crystal, symmetry, case, functional, calculated lowest direct band-gap energy E_dir [eV], experiment
barium indium tantalate (Ba₂InTaO₆), P4/mmm, -1.5% biaxial strain in the (110) plane, HSE06@PBE, 3.702, -
cubic perovskite lead zirconate, -, -, WC, 2.320, -
Sr2CaMoO6, Fm-3m, at 4.5 GPa, HSE06@PBE, 3.974, "Sr2CaMoO6 (P21/c) at ambient pressure: optical gap 2.7 eV (at room temperature, from the onset of optical absorption)"
Pb₄Zr₂Sb₂O₁₃, Imm2, at 3 GPa, DFT (PBE), 2.124, -